DFT results

With SevenNet-l3i5 (machine-learned potential), we obtain for ScAlO3 (I4/mcm) (remark: without LO-TO splitting) a highest zone-center phonon frequency of 857 cm⁻¹.
Experimentally, Bi2Te3 (R-3m) has a highest zone-centre phonon of 133 cm⁻¹ (rhombohedral, 300 K, Raman). Calculations on Bi2Te3 (R-3m) with PBE+D3(BJ) (remark: without LO-TO splitting) yield a highest zone-center phonon frequency of 141 cm⁻¹.
Experimentally, V2O5 (layered V2O5 (PDF 41-1426), Pmmn) has a highest zone-centre phonon of 996 cm⁻¹ (powder, operando Raman spectroscopy). With PBE, we obtain for V2O5 (R-3m, rhombohedral) (remark: without LO-TO splitting) a highest zone-center phonon frequency of 1032 cm⁻¹.
With PBEsol, we obtain for LuTe (Fm-3m, cubic) (at the lattice parameters of LaTe) (remark: without LO-TO splitting) a highest zone-center phonon frequency of 91 cm⁻¹.
Calculations on B2 TiRu (Pm-3m, cubic) (under an applied pressure of 3 GPa) with MACE-MPA-0 (machine-learned potential) (remark: without LO-TO splitting) yield a highest zone-center phonon frequency of 216 cm⁻¹.
Calculations on AgIn (P4/mmm, tetragonal) (-0.5% (100) biaxial strain) with PBEsol (remark: without LO-TO splitting) yield a highest zone-center phonon frequency of 127 cm⁻¹.
Calculations on SnSrTi2O6 (P4mm, tetragonal) with SevenNet-l3i5 (machine-learned potential) (remark: without LO-TO splitting) yield a highest zone-center phonon frequency of 838 cm⁻¹.
With PBEsol, we obtain for HgZnSe2 (P3m1, trigonal) (-1% [0001] uniaxial strain) (remark: without LO-TO splitting) a highest zone-center phonon frequency of 211 cm⁻¹.
In experiments on BiTe (P-3m1), the highest zone-centre phonon is 128 cm⁻¹ (film, Raman at room temperature). With PBE, we obtain for BiTe (Fm-3m) (+0.5% biaxial strain in the (110) plane) (remark: without LO-TO splitting) a highest zone-center phonon frequency of 90 cm⁻¹.
Calculations on V2SeS (P-6m2, hexagonal) with PBEsol (remark: without LO-TO splitting) yield a highest zone-center phonon frequency of 355 cm⁻¹.
With SevenNet-0 (machine-learned potential), we obtain for Fe14CoNi (Cmmm) (remark: without LO-TO splitting) a highest zone-center phonon frequency of 327 cm⁻¹.
Calculations on WReO6 (P4/mmm, tetragonal) with revPBE (remark: without LO-TO splitting) yield a highest zone-center phonon frequency of 855 cm⁻¹.
Calculations on TiSiC2 (P63mc, hexagonal) (+2% (0001) biaxial strain) with PBE (remark: without LO-TO splitting) yield a highest zone-center phonon frequency of 769 cm⁻¹.
Calculations on Sr2HfTiO6 (I4/m, tetragonal) with SevenNet-0 (machine-learned potential) (remark: without LO-TO splitting) yield a highest zone-center phonon frequency of 793 cm⁻¹.
Calculations on ScInN2 (P4/mmm, tetragonal) (sheared by +3.38% between the [100] and [001] axes) with MACE-MPA-0 (machine-learned potential) (remark: without LO-TO splitting) yield a highest zone-center phonon frequency of 466 cm⁻¹.
Calculations on Ni4InGaAl2 (Pmmm, orthorhombic) with PET-OMat-S (machine-learned potential) (remark: without LO-TO splitting) yield a highest zone-center phonon frequency of 339 cm⁻¹.
Calculations on SnZrO3 (Pm-3m, cubic) (under an applied pressure of 5 GPa) with PET-MAD-S 1.6 (machine-learned potential) (remark: without LO-TO splitting) yield a highest zone-center phonon frequency of 600 cm⁻¹.
Calculations on cubic CsPbBr3 (Pm-3m) (+3% shear strain between [110] and [001]) with CHGNet 0.3.0+D3(BJ) (machine-learned potential) (remark: without LO-TO splitting) yield a highest zone-center phonon frequency of 118 cm⁻¹.
Experiment gives AlN (F-43m) a highest zone-centre phonon of 646 cm⁻¹ (film, infrared spectroscopic ellipsometry). Calculations on wurtzite AlN (P63mc) (on the lattice of GaN) with PBE (remark: without LO-TO splitting) yield a highest zone-center phonon frequency of 632 cm⁻¹.
With PBE, we obtain for NaYO2 (R-3m, rhombohedral) (remark: without LO-TO splitting) a highest zone-center phonon frequency of 467 cm⁻¹.
With PBEsol, we obtain for fct CoPt (remark: without LO-TO splitting) a highest zone-center phonon frequency of 225 cm⁻¹.
Calculations on ScYTa2O8 (C2, monoclinic) with PBE (remark: without LO-TO splitting) yield a highest zone-center phonon frequency of 789 cm⁻¹.
With r2SCAN, we obtain for Cd3SSeTe (P3m1, trigonal) (+1.5% (0001) biaxial strain) (remark: without LO-TO splitting) a highest zone-center phonon frequency of 264 cm⁻¹.
Calculations on Pd2GeSi (Pmc21, orthorhombic) with PET-OMAD-S (machine-learned potential) (remark: without LO-TO splitting) yield a highest zone-center phonon frequency of 344 cm⁻¹.